Formula & Symmetry & System & observed & Method & Remark & Result \\
\hline
Ti3Cu & Pm-3n & - & - & BEEF-vdW & - & G_Hill 50.71 GPa; modulus of elasticity (Hill average) 133.2 GPa; C11 212.7 GPa; C12 71.54 GPa; C44 40.55 GPa; Hill-averaged Poisson ratio 0.313 \\
Cd₄BeSe₅ & R3m & - & - & DFT-PBEsol & - & calculated smallest valence-to-conduction band gap at the same k-point 0.700 eV \\
Zn₃AuCu₂ & P4/mmm & at the lattice parameters of Pt₂AuZn₃ & - & DFT-HSE06 & - & DOS within ~0.2 eV of EF 0.230 states/eV per atom \\
Ba3STe2 & I4/mmm & - & - & DFT-PBEsol & - & static εr 22 \\
InPdAu₂Cu & P3m1 & - & - & DFT-PBEsol & - & C33 174.3 GPa; C44 14.62 GPa; Hill-averaged Poisson ratio 0.446; longitudinal wave speed cL in a polycrystal 3.397 km s⁻¹; isotropic aggregate VS 1.060 km s⁻¹; Debye temperature (elastic) 137.9 K \\
HgCd₂MgTe₄ & P3m1 & - & - & DFT-r2SCAN & - & hole effective mass (harmonic mean over directions) 0.193 m₀ \\
ZnCaSi₂N₄ & I4̄ & - & - & r2SCAN+D4 & - & mean atomic volume 11 A^3/atom \\
FeCaOS & P2₁ & biaxial ε∥ = +1.2%, (100) plane & unstrained FeCaOS (polar hexagonal layered, CaZnOS type, P63mc): band gap 1.43 eV (powder, diffuse reflectance UV-visible spectroscopy) & DFT-r2SCAN & - & calculated electronic band gap 1.1 eV \\
In₄La₄SeS & C2/m & - & - & DFT-PBEsol & - & DOS within ~0.2 eV of EF 0.311 states/eV per atom; G_Hill 38.20 GPa; modulus of elasticity (Hill average) 95.55 GPa; Hill-averaged Poisson ratio 0.251; longitudinal wave speed cL in a polycrystal 4.104 km s⁻¹; isotropic aggregate VS 2.367 km s⁻¹ \\
Ti₂Se & P6₃/mmc & at the lattice parameters of Ti₂S & - & MACE-MPA-0 (machine-learned potential) & - & lowest optical-branch frequency at the BZ center (negative for an imaginary mode) 88.00 1/cm \\
Ga₂Al₂AsSb₃ & Pmm2 & - & - & TASK & - & average electron effective mass 0.14 m₀ \\
Al₂ZnSeTe₃ & P1 & - & - & vdW-DF-C09 & doubtful & hole effective mass (harmonic mean over directions) 0.312 m₀ \\
Na₃Fr₂I₃Cl₂ & Cm & - & - & DFT-PBEsol & - & largest normal-mode wavenumber at the simulation cell's Brillouin-zone center 192.0 1/cm; mixing enthalpy with respect to C2/m Fr₂Na₃I₅ and C2/m Fr₂Na₃Cl₅ 15.46 meV/atom \\
orthorhombic silicon disulfide & - & - & volume 24.96 Å³/atom (diffraction) & r2SCAN+D3(BJ) & - & mean atomic volume 24 A^3/atom \\
Nb3Pd & Pm-3n & - & - & rev-vdW-DF2 & - & mean atomic volume 17 A^3/atom \\
Rb5AuI4 & I4/mmm & - & - & AM05 & - & mean atomic volume 50 A^3/atom \\
Cu₄RhPtMg₂ & I4/mmm & - & - & SevenNet-l3i5 (machine-learned potential) & without LO-TO splitting & highest phonon wavenumber at q = 0 (without LO–TO splitting) 319 1/cm \\
TlIrHfMg & F4̄3m & - & - & DFT-HSE06 & - & mean atomic volume 18 A^3/atom \\
RbLiTe & F4̄3m & - & - & DFT-PBEsol & doubtful & hole effective mass (harmonic mean over directions) 7.798 m₀ \\
YHfIrZn & F-43m & - & - & DFT-PBEsol & - & lowest optical-branch frequency at the BZ center (negative for an imaginary mode) 59.18 1/cm \\
PbAl₂BaO₆ & R3̄ & - & - & DFT-r2SCAN & - & mean atomic volume 15 A^3/atom \\
BiBa₂I & R3̄m & - & - & SG4 & - & lowest optical-branch frequency at the BZ center (negative for an imaginary mode) 53.09 1/cm \\
CaSrSe₆ & P4̄ & at the lattice parameters of SrCaS₆ & - & DFT-r2SCAN & - & mean nearest-neighbour distance 2.539 Å; average distance from the Se site to its first coordination shell 2.369 Å \\
magnesium boron nitride & P4/mmm & biaxial ε∥ = +1.5%, (001) plane & - & PET-OMat-S (machine-learned potential) & without LO-TO splitting & highest phonon wavenumber at q = 0 (without LO–TO splitting) 1713 1/cm \\